Computed values

rhombohedral AlAuS₂ in #166 by RPA@r²SCAN -> enthalpy of formation -1.0 eV per atom
trigonal In₃P₂As in #156 by DFT (PBEsol) -> enthalpy of formation -0.2 eV per atom
Ti3Pt2PdZn2Al in Amm2 by DFT (PBEsol) -> enthalpy of formation -0.7 eV per atom
MgInZr8Ag2 in I4/mmm by r²SCAN-L (remark: doubtful: it includes the strain energy of another functional's geometry) -> enthalpy of formation -0.1 eV per atom
tetragonal ZrCdRbCsO₄ in #82 by DFT (PBEsol) -> enthalpy of formation -2.1 eV per atom
SnPtS2Te2 in P3m1 by SCAN (remark: doubtful: it includes the strain energy of another functional's geometry) -> enthalpy of formation -0.5 eV per atom
trigonal NbTaV₂N₄ in #156 by r2SCAN meta-GGA -> enthalpy of formation -1.0 eV per atom
monoclinic V₂MoN in #12 by HSE06 hybrid DFT (remark: doubtful: it includes the strain energy of another functional's geometry) -> enthalpy of formation -0.7 eV per atom
rhombohedral Al₃In₂P₂As₃ in #160 by AM05 (remark: doubtful: it includes the strain energy of another functional's geometry) -> enthalpy of formation -0.3 eV per atom
orthorhombic GaNi₄Sc in #65 by HSE06 hybrid DFT -> enthalpy of formation -0.4 eV per atom
orthorhombic Al₂MgO₄ in #63 by r²SCAN+rVV10 -> enthalpy of formation -3.2 eV per atom; vs expt.: Al2MgO4 (spinel, Fd-3m): formation enthalpy = -2300.3 kJ/mol (298 K, internally consistent dataset, optimised value)
rhombohedral Zn₅S₄Se in #160 by optB88-vdW (remark: doubtful: it includes the strain energy of another functional's geometry) -> enthalpy of formation -0.9 eV per atom
hexagonal Sc₄N₂SbTe in #187 by SevenNet-0 (machine-learned potential) -> enthalpy of formation -1.4 eV per atom
hexagonal AlTi₂TaB₈ in #191 by AM05 -> enthalpy of formation -0.8 eV per atom
hexagonal PtIrMg₄Si₂ in #187 by PET-OMat-S (machine-learned potential) -> enthalpy of formation -0.6 eV per atom
tetragonal AlCu₆Mo in #123 by r2SCAN meta-GGA -> enthalpy of formation 0.1 eV per atom
rhombohedral AlPt₂La in #166 by BLYP+SOC (remark: doubtful: it includes the strain energy of another functional's geometry) -> enthalpy of formation -1.2 eV per atom
orthorhombic MoW₂TaAs₄ in #25 by optB88-vdW -> enthalpy of formation -0.1 eV per atom
CoCuAl2 in Fm-3m by r2SCAN meta-GGA -> enthalpy of formation -0.3 eV per atom
tetragonal Cu₄Ag in #87 by DFT (PBEsol) -> enthalpy of formation 0.1 eV per atom
trigonal TiHf₂SSe₅ in #156 by r²SCAN+D3(BJ) -> enthalpy of formation -1.5 eV per atom
tetragonal ZnLi₂SiS₄ in #82 by mBEEF -> enthalpy of formation -1.2 eV per atom
rhombohedral InCuS₂ in #160 by DFT (PBEsol) -> enthalpy of formation -0.5 eV per atom; vs expt.: InCuS2 (I-42d): formation enthalpy = -221.7 kJ/mol
AuPS2 in Cm by rev-vdW-DF2 -> enthalpy of formation -0.2 eV per atom
cubic SnPd₂Nb in #225 by DFT (PBEsol) -> enthalpy of formation -0.3 eV per atom
In3NPAs in Imm2 by DFT-LDA (remark: doubtful: it includes the strain energy of another functional's geometry) -> enthalpy of formation -0.1 eV per atom
K2Tl3InBr6 in C2 by revTPSS (remark: doubtful: it includes the strain energy of another functional's geometry) -> enthalpy of formation -1.2 eV per atom
CuAu-ordered InAgS₂ by PBEsol+D3(BJ) -> enthalpy of formation -0.5 eV per atom
Li6S2Se in I4/mmm by PET-OMat-S (machine-learned potential) -> enthalpy of formation -1.3 eV per atom
monoclinic Mg₂Si₂P₃Sb in #5 by DFT (PBEsol) -> enthalpy of formation -0.3 eV per atom
W3Si4 in I4/mmm by HSE06 hybrid DFT -> enthalpy of formation -0.3 eV per atom
CuAl2 in Cmcm by HSE06 hybrid DFT -> enthalpy of formation -0.1 eV per atom; vs expt.: CuAl2 (θ, I4/mcm): formation enthalpy = -40.2 kJ/mol